First-principles data

LiGaGeO4 in P4122; G0W0@r2SCAN; bandgap calculated with G0W0 5.78 eV
Cu4TiS4(001) in I-42m, #121; r2SCAN+rVV10; semi-local DFT ionization potential (IP) 6.22 eV; electron affinity (semilocal DFT) 4.63 eV
PbZnF6(01-12) in R-3, #148; the study of adsorption in HSE06+D4 (starting from r2SCAN's structures); adsorption energy E_ads of CO calculated using HSE06 with the D4 dispersion correction -0.45 eV
K2BeO2 in P21/c, (010) surface; r2SCAN+rVV10; ionisation energy 3.06 eV
alpha-Sr3(PO4)2; PBEsol ΔSCF, scaled to measurement; energy of the first 4f→5d absorption band of Ce³⁺ 4.38 eV; Ce³⁺ 5d → 4f emission band position 3.95 eV
TiCuHg2 in Fm-3m, #225, spin-paired calculation; r2SCAN; mass per unit volume 12.40 g/cc; cohesive energy per atom 2.30 eV/atom; electronic density of states at the Fermi level N(E_F) 0.536 per eV per atom
Si: the Si(001) surface with 3 O added, structure 5391d0; our DFT code (PBEsol); energy relative to the initial configuration -4.79 eV
GaSe grown at 600 °C (anion share 0) with Cd at a doping level of 10^17.5 cm⁻³; our DFT code (r2SCAN); log10 of the free hole concentration p in cm⁻³ 17.10; E_A − E_V 0.124 eV; log10 of the number of compensating elementary charges per cm³ 15.64; dopant supersaturation 0.0703 eV
BiSnTe in P3m1, #156; r2SCAN+rVV10; ΔE_f -0.17 eV/atom
L10 NiZn(100), spin-paired calculation; PBE; vacuum work function 4.04 eV
jadeite-type NaAlGe2O6 in C2/c; r2SCAN; ΔE_f -2.25 eV/atom
Th2Os2Pb in Cmmm, (010) surface; RPBE; RPBE molecular adsorption energy of N2 -0.64 eV
Cs3Re3S4I4 in Fm-3m; r2SCAN+rVV10; mass per unit volume 5.37 g/cc; ΔE vs. competing phases -23 meV per atom; cohesive energy per atom 4.32 eV/atom
Ti2Rh in I4/mmm, #139; PBE; net magnetic moment μ 0.00 Bohr magnetons per atom
SnGeO3 in R-3, (0001) surface; r2SCAN+rVV10; semi-local DFT ionization potential (IP) 4.79 eV; electron affinity (semilocal DFT) 2.74 eV
Ge2SeS in P21/m, #11; rev-vdW-DF2; ΔE_f -0.29 eV/atom
WOSe3 in C2/c, (001) surface; r2SCAN+rVV10; surface energy per unit area 0.28 J/m2
TmRhSb(210) in Pnma, #62; RPBE; hydrogen adsorption energy calculated with the RPBE functional -0.62 eV; E_ads of CH3 (RPBE) 0.49 eV; H adsorption energy minus CH3 adsorption energy (RPBE) -1.11 eV
Ge, doped with 10^17.8 cm⁻³ Ga, grown at 600 °C with 10^−1 bar of hydrogen, annealed at 300 °C; VASP (PBEsol with hybrid band edges); log10 of the free hole concentration p in cm⁻³ 17.80; dopant supersaturation -0.939 eV
alpha-LiFeO2-type LiInO2; r2SCAN; atomic volume 10.9 Å³ per atom
O'3-NaMnO2, neutral O vacancy; r2SCAN+U; change in net magnetic moment per vacancy 0.00 μB
Ir/1-layer BeTe/Si(110) heterostructure; PBEsol; work of separation 2.14 J/m2
ZrPtAu in Pnma, #62; PBEsol; mass per unit volume 15.18 g/cc; electronic density of states at the Fermi level N(E_F) 0.36 per eV per atom
Cu4TiTe4 in P-43m; r2SCAN+rVV10; net magnetic moment μ 0.00 Bohr magnetons per atom
Gd2CuO4 in I4/mmm, #139; r2SCAN; theoretical energy gap 0.31 eV [observed: band gap = 1.41 eV (powder, diffuse reflectance)]
NbAs2(40-1) in C2/m, #12; r2SCAN; vacuum work function 4.99 eV
LiSe in Fm-3m; PBE; mass per unit volume 3.89 g/cc; ΔE vs. competing phases 357 meV per atom; cohesive energy per atom 2.71 eV/atom; electronic density of states at the Fermi level N(E_F) 0.87 per eV per atom
wolframite InTaO4; r2SCAN+rVV10; ΔE_f -2.68 eV/atom
Mo3Ge4Si2 in I4/mmm, #139; r2SCAN; cohesive energy per atom 4.85 eV/atom; electronic density of states at the Fermi level N(E_F) 0.079 per eV per atom
BaCoN(110) in Cmcm, #63; PET-MAD (on structures that it relaxed, not DFT); MLIP activation barrier E_a for NH3 dissociation from the gas phase at MLIP-optimized geometries 0.00 eV; dissociation barrier of adsorbed NH3 (MLIP, on MLIP-relaxed structures) 0.61 eV
Ag3Cd2 in P-3m1, #164; r2SCAN; mass per unit volume 9.75 g/cc; cohesive energy per atom 2.16 eV/atom; electronic density of states at the Fermi level N(E_F) 0.307 per eV per atom
MgAl6SiC4O4 in P3m1, #156; r2SCAN; ΔE_f -1.49 eV/atom